{"formula": "monticellite (CaMgSiO4)", "sg": "Pnma", "xc": "DFT (PBEsol)", "formation enthalpy [eV atom⁻¹]": -3.03, "observed": "formation enthalpy -2262.7 kJ/mol, or -3.3502 eV/atom (monticellite, 298.15 K)"}
{"formula": "lithium zinc nitride", "sg": "F4̄3m, cubic", "xc": "DFT (PBEsol)", "lattice parameter a [angstrom]": 4.854, "observed": "a = 4.877 Å (C1_b, ordered)"}
{"formula": "CrOCl", "sg": "Pmmn", "xc": "r2SCAN meta-GGA", "modulus of elasticity in shear (isotropic) [GPa]": 26.3, "E (polycrystalline average) [GPa]": 63.7, "effective isotropic Poisson ratio": 0.212, "c11 [GPa]": 182, "c12 [GPa]": 31.7, "c13 [GPa]": 6.8}
{"formula": "chalcopyrite zinc tin arsenide", "sg": "I4̄2d, tetragonal", "xc": "vdW-DF2", "longitudinal sound velocity [km/s]": 3.93, "shear-wave speed [km/s]": 2.29, "Debye temperature (Θ_D) [K]": 244, "observed": "transverse speed of sound 2.49 km/s, Debye temperature 271 K (chalcopyrite)"}
{"formula": "bismuth telluroiodide", "sg": "P3m1, trigonal", "xc": "vdW-DF2", "volume per atom [A^3/atom]": 43.6}
{"formula": "BaMn2P2", "sg": "I4/mmm", "xc": "r2SCAN+rVV10", "volume per atom [A^3/atom]": 20.9, "observed": "volume 21.29 Å³/atom (diffraction)"}
{"formula": "half-Heusler LiCdP", "xc": "r2SCAN meta-GGA", "lattice parameter a [angstrom]": 6.089, "observed": "a = 6.087 Å (experimental value quoted from Pearson's Handbook)"}
{"formula": "zinc manganite", "sg": "I4₁/amd, tetragonal", "xc": "PBE0", "volume per atom [A^3/atom]": 10.8, "observed": "volume 10.80 Å³/atom (diffraction)"}
{"formula": "orthorhombic potassium cyanide", "sg": "Pmmn, orthorhombic", "xc": "AM05, Reuss's bound, as under hydrostatic pressure", "incompressibility [GPa]": 14, "observed": "KCN (cubic, Fm-3m): bulk modulus 14.3 GPa (single crystal, 298 K, derived from single-crystal elastic constants)"}
{"formula": "Zr₅Ge₃", "sg": "P6₃/mcm, hexagonal", "xc": "vdW-DF2", "volume per atom [A^3/atom]": 21.2}
{"formula": "delafossite LaCuO₂", "sg": "R3̄m, rhombohedral", "xc": "r2SCAN+rVV10", "volume per atom [A^3/atom]": 17.9, "observed": "volume 18.10 Å³/atom (diffraction)"}
{"formula": "tetragonal FeTe", "sg": "P4/nmm", "xc": "r2SCAN0", "calculated E_gap [eV]": 3.19}
{"formula": "γ-germanium nitride", "sg": "Fd3̄m, cubic", "case": "on the r2SCAN structure", "xc": "QSGW", "calculated direct band gap [eV]": 4.33}
{"formula": "sursassite Mn₂Al₃Si₃O₁₁(OH)₃", "xc": "vdW-DF2", "lattice parameter a [angstrom]": 8.839, "b lattice parameter [angstrom]": 5.876, "c-axis length [angstrom]": 9.911, "beta [deg]": 109.26}
{"formula": "neodymium tetraboride", "sg": "P4/mbm, tetragonal", "xc": "revTPSS", "formation enthalpy [eV atom⁻¹]": -0.62, "observed": "formation enthalpy -266 kJ/mol (give or take 0.016, at 298 K)"}
{"formula": "B2 nitinol", "sg": "Pm3̄m, cubic", "xc": "rVV10", "formation enthalpy [eV atom⁻¹]": -0.36, "observed": "formation enthalpy -67.7 kJ/mol (B2, 298.15 K, calorimetry)"}